DFT results

According to DFT (r2SCAN), HfZr3Ga4 (Cm) has a softest optical mode frequency at q = 0 (negative if unstable) of 74.06 cm^-1.
At the DFT (r2SCAN) level, Sr4TeSe3 (R-3m) shows a softest optical mode frequency at q = 0 (negative if unstable) of 56.82 cm^-1, a mean high-frequency relative permittivity of 4.889, a n_avg (long-wavelength limit, mean over directions) of 2.211 and a Δn (n_e − n_o) of -0.007.
According to GFN1-xTB (tight binding), 3R graphite (C) (+2.25% [1-100]/[11-20] shear strain) has a calculated band gap E_g of 0.00 eV. Measurements on unstrained C (diamond, Fd-3m) find a band gap of 5.45 eV (298 K).
According to hybrid DFT (HSE06), TiGeO4 (Pmn21) has a calculated lowest direct bandgap of 3.315 eV.
At the DFT (LDA) level, Ba2TiTaO6 (P4/mmm) (in the Ba2AlTaO6 lattice) shows a density of states within about 0.2 eV of the Fermi energy of 0.205 states/eV per atom.
According to PET-OMat-S (machine-learned potential), Y3Ru2Cu (P4/mmm) (remark: without LO-TO splitting) has a maximum zone-center phonon frequency (no LO-TO splitting) of 200 cm^-1.
At the DFT (r2SCAN) level, hexagonal ZrO (uniaxially strained by +0.8% along [1-100]) shows a density of states within about 0.2 eV of the Fermi energy of 0.032 states/eV per atom, a strain energy of 0.762 meV/atom and a tension-positive uniaxial stress of 2.384 GPa.
At the SevenNet-l3i5 (machine-learned potential) level, Hf2PdCu2 (I4/mmm) shows a VRH shear modulus G of 30.24 GPa, a VRH-averaged elastic modulus E of 85.17 GPa, an elastic stiffness c11 of 166.7 GPa, an elastic stiffness c12 of 141.7 GPa, an elastic stiffness c13 of 144.5 GPa and an elastic stiffness c33 of 214.7 GPa.
At the DFT (r2SCAN) level, La2Pd2O5 (P42/m) shows a static dielectric constant of 17.6.
At the DFT (r2SCAN) level, InGa2Al3Sb6 (Pmm2) shows an enthalpy of formation of -0.24 eV atom⁻¹.
According to DFT-PBEsol, LuHfZr2 (Cmmm) (in the ScHfZr2 lattice) has a ⟨d_NN⟩ of 3.139 angstrom and an avg. NN distance at the Lu site (12 neighbors) of 3.151 angstrom.
At the SevenNet-l3i5 (machine-learned potential) level, Gd2S3-type Sc2O3 (Pnma) shows an enthalpy of formation of -3.39 eV atom⁻¹. Experiment gives Sc2O3 (Ia-3) a formation enthalpy of -1905 kJ/mol.
According to DFT-PBEsol, WIrTiAl (F-43m) has a bulk modulus B_0 of 225 GPa.
At the MS-PBEl level, Sc3IrGa2AlGe2 (Amm2) shows a V/N of 17.5 Å³/atom.
At the hybrid DFT (HSE06) level, InGa3P2Bi2 (Amm2) shows a Debye temperature Θ_D from the average sound velocity of 249.8 K.
According to PBEsol+SOC, YCo2Sn (Fm-3m) has a calculated band gap E_g of 0.00 eV.
At the TPSS level, NbPtSi (P4/nmm) shows a V/N of 15.5 Å³/atom. In the lab, NbPtSi (Pnma) shows a volume of 15.00 Å³/atom (diffraction).
According to PET-MAD-S 1.6 (machine-learned potential), MgCd4Te5 (R3m) has a bulk modulus B_0 of 37 GPa.
At the DFT-PBEsol level, WPtCu (I4mm) shows a ρ_0λ within the basal plane of 9.332 10⁻¹⁶ Ω m², a ρλ figure of merit for c-axis transport of 17.12 10⁻¹⁶ Ω m², a ν_VRH of 0.296, a longitudinal sound speed in the polycrystalline material of 4.895 km s⁻¹, a transverse wave speed c_T in a polycrystalline solid of 2.634 km s⁻¹ and a Debye temperature Θ_D from the average sound velocity of 363.9 K.
According to mBEEF, Cs2ScInTe4 (C2) has a V/N of 47.7 Å³/atom.
According to HISS, Ba3Mg3AsP2H3 (R3) (remark: without LO-TO splitting) has a maximum zone-center phonon frequency (no LO-TO splitting) of 1002 cm^-1.
At the PBEsol+D3 level, Cs2ZnMgI2Br4 (I4/mmm) shows a calculated lowest direct bandgap of 1.213 eV.
According to GW (G₀W₀@r2SCAN), GeSi4 (I-4m2) (at 1 GPa) has a calculated lowest direct bandgap of 1.130 eV.
According to DFT (r2SCAN), inverse Heusler Fe2NiSi has a V/N of 11.1 Å³/atom.
At the DFT (r2SCAN) level, SrAg2GeP (I4mm) shows an enthalpy of formation of -0.47 eV atom⁻¹.
According to SOGGA, Sr2CaGaN3 (P4/mmm) (+3.6% [110]/[001] shear strain) (remark: without LO-TO splitting) has a maximum zone-center phonon frequency (no LO-TO splitting) of 806 cm^-1.
According to DFT (r2SCAN), NbCu2Pt (P4/mmm) (in the NbRu2Pt lattice) has a ρ_0λ within the basal plane of 6.255 10⁻¹⁶ Ω m² and a ρλ figure of merit for c-axis transport of 9.258 10⁻¹⁶ Ω m².
At the PET-OMat-S (machine-learned potential) level, L12 CoPt3 (+3% isotropic strain within the (001) plane) shows a softest optical mode frequency at q = 0 (negative if unstable) of 85.32 cm^-1.
At the DFT-PBEsol level, SrGaPO (P3m1) shows a V/N of 19.2 Å³/atom.
According to HSE03, Y2AgGa (Amm2) has a V/N of 24.5 Å³/atom.
According to SevenNet-0 (machine-learned potential), Mg3CdO4 (Cmmm) (remark: without LO-TO splitting) has a maximum zone-center phonon frequency (no LO-TO splitting) of 554 cm^-1.
At the DFT (LDA) level, Ru2CoAl3 (P4/mmm) (remark: without LO-TO splitting) shows a maximum zone-center phonon frequency (no LO-TO splitting) of 398 cm^-1.